formula & space group & functional & ΔH_f [eV/atom] & experimental value \\
\hline
β-UO3 & - & vdW-DF-cx & -2.97 & formation enthalpy -1220 kJ/mol (β) \\
LaRhO3 (lanthanum rhodium oxide) & #62 & rev-vdW-DF2 & -2.31 & - \\
K2Si2O5 & #9 & PBE0 & -2.62 & formation enthalpy -2508.7 kJ/mol (monoclinic, 298 K) \\
Tl2Te3 (thallium telluride) & #9 & optB86b-vdW & -0.14 & Tl2Te3 (C2/c): formation enthalpy -90.2 kJ/mol (at 298 K, by electromotive force measurements) \\
Al2SiO4(OH)2 & #62 & DFT (LDA) & -2.76 & - \\
C14 CaMg2 & - & r2SCANh & -0.13 & formation enthalpy -40.2 kJ/mol (Laves phase, 298 K, Sn solution calorimetry) \\
In2BP3O12 & P63/m & SCAN & -2.34 & - \\
Li2B4O7 & #110 & r2SCANh & -2.61 & formation enthalpy -803.6 kcal/mol (polycrystal, 298 K, solution calorimetry) \\
scacchite (MnCl2) & #166 & r2SCAN+U+rVV10 & -1.64 & formation enthalpy -482.4 kJ/mol, or -1.667 eV/atom (298 K) \\
Cr23C6 (chromium carbide) & #225 & PET-OMATPES (a learned potential that was trained on r2SCAN), at its own relaxed structure and not DFT's & -0.09 & formation enthalpy -328.4 kJ/mol (cubic, 298 K) \\
filled skutterudite CeRu4Sb12 & - & r2SCAN, corrected for spin-orbit coupling & -0.39 & - \\
intermetallic Sc2Al & #194 & DFT (PBEsol) & -0.35 & - \\
LuMnO3 (lutetium manganese oxide) & #185 & r2SCANh & -3.04 & - \\
CrVO4-type InVO4 & - & r2SCAN0 & -2.31 & - \\
defect chalcopyrite CdIn2Te4 & #82 & r2SCAN+D4 & -0.49 & - \\
CeCo3B2 & P6/mmm & vdW-DF-cx & -0.53 & - \\
intermetallic YAl2 & #227 & hybrid DFT (HSE06) & -0.59 & formation enthalpy -151 kJ/mol (298 K) \\
L10 MnPt & - & r2SCAN+D3 & -0.75 & - \\
CsLu7Se11 (cesium lutetium selenide) & #64 & PBE+D3 & -1.81 & - \\
antifluorite Rb2S & - & optB88-vdW & -1.17 & formation enthalpy -83.2 kcal/mol, or -1.2 eV/atom (298 K) \\
helvine (Be3Mn4Si3O12S) & - & vdW-DF-cx & -2.30 & - \\
intermetallic HfAg & #129 & AM05 & -0.15 & - \\
bixbyite In2O3 & #206 & optB88-vdW & -1.77 & formation enthalpy -222.47 kcal/mol, or -1.9294 eV/atom (298 K) \\
CrB-type NbB & - & optB86b-vdW & -0.81 & - \\